Calculated properties

full-Heusler Co₂FeGe, (1 1 0) facet, d_slab = 8.0 Å by PBEsol => net moment 1.28 μB per atom
monoclinic Al₂Ga₂GeO₈ (C2/m), neutral Ga-site vacancy, 26-atom supercell by r2SCAN => net spin moment of the cell 3 μB, largest spin moment on one atom 0.716 μB
monoclinic GaIn₂N₆Sc₃ (C2/m), (1 0 0) facet, d_slab = 4.8 Å by r2SCAN => electron affinity 3.99 eV
InN (F-43m), Ti substituting for In, 1 in 16 by SCAN => calculated widest gap near the Fermi level 0.215 eV, calculated gap between filled and empty levels 0.000 eV [experiment: undoped InN (zincblende, F-43m): band gap = 0.61 eV (direct)]
NaTl, (001)-oriented slab, ca. 8 Å thick, outermost sodium exchanged for magnesium by revPBE+D3(BJ) => density of states within about 0.2 eV of the Fermi level 0.668 states/eV per atom
rhombohedral BiSbSe₂Te (R3m), 2D form, 1L by PBE+D3(BJ) => energy of formation -0.17 eV per atom
half-Heusler BiLuPt, (1 1 0) facet, d_slab = 9.4 Å by PBE => surface energy 0.99 J/m²
Pt₃S₅Se, 2D form by r2SCAN (remark: doubtful) => ionization potential 6.64 eV
tetragonal AgCo₂Ta (P4/mmm) by PBEsol => calculated band gap 0.00 eV
CdCl2 (R-3m) by r²SCAN+rVV10 => calculated band gap 4.05 eV [experiment: band gap = 6.4 eV (single crystal, near-normal-incidence reflectance)]
cubic SeTe₃ (Im3̄m) by LAK => volume 31.2 Å³ per atom
monoclinic GeN₄Si₂ (Pm) by HSE06@PBE => calculated band gap 4.99 eV
hexagonal Laves phase Os₂Zr, Sc on the Zr site, 1/12 substitution by r2SCAN => lattice constant a 5.197 Å, lattice constant c 8.577 Å, mean distance from the doped site to its 16 nearest neighbours 3.083 Å, change in volume per atom -0.099 %
orthorhombic Be₂F₆Zn (C222) by SevenNet-l3i5+D3(BJ) (machine-learned potential) => energy of formation -2.90 eV per atom
tetragonal ordered Ba₀.₇₅Sr₀.₂₅FCl (I4mm) by SevenNet-l3i5 (machine-learned potential) => shear modulus (Hill average) 15.86 GPa, Young's modulus (Hill average) 41.85 GPa, highest zone-centre vibration of the computed cell 283.5 cm⁻¹, energy of mixing from SrFCl and BaFCl in the P4/nmm structure 7.639 meV/atom, Poisson's ratio (Hill average) 0.319, longitudinal speed of sound in a polycrystal 3.751 km/s
NaMo3Se3 (P63/m), (0001) surface, 6.8 Å film by PBE => work function 4.23 eV
SrTe2O6 (Cmcm) by r2SCAN => volume 14.0 Å³ per atom
Hf3ZrO8 (P1), neutral H interstitial, 36-atom cell by PBEsol => largest shift of a host atom 0.257 Å
cubic ordered NaTa₀.₅Nb₀.₅O₃ (Fm3̄m) by PBE => shear modulus (Hill average) 107.6 GPa, Young's modulus (Hill average) 271.1 GPa, elastic constant C11 420.6 GPa, elastic constant C12 71.89 GPa, elastic constant C44 77.08 GPa, highest zone-centre vibration of the computed cell 928.4 cm⁻¹
HfTiGe2 (Amm2) by PBEsol => lattice constant a 7.467 Å, lattice constant b 3.800 Å, lattice constant c 4.781 Å, density 9.096 g/cm³, mean distance to the nearest neighbour 2.635 Å, shortest distance between two atoms 2.602 Å
Sr2H3I (P-3m1), (11-20) surface, 10.6 Å film by r2SCAN (remark: doubtful: it includes the strain energy of another functional's geometry) => surface energy 0.46 J/m²
cubic ordered Zn₀.₅Cd₀.₅Rh₂O₄ (F4̄3m) by HSE06 (remark: doubtful: it includes the strain energy of another functional's geometry) => energy of mixing from ZnRh2O4 and CdRh2O4 in the Fd-3m structure 12.83 meV/atom
cubic ordered Sn₀.₁₂₅Si₀.₃₇₅Ge₀.₅ (P4̄3m), neutral Sn-on-Ge antisite, 32-atom supercell by HSE06@PBE => calculated widest gap near the Fermi level 0.679 eV, calculated gap between filled and empty levels 0.679 eV
TaNbSe2Te2 (P-6m2), neutral Te-on-Se antisite, 24-atom cell, from the pure elements by PBEsol (remark: doubtful: it includes the strain energy of another functional's geometry) => defect formation energy 0.60 eV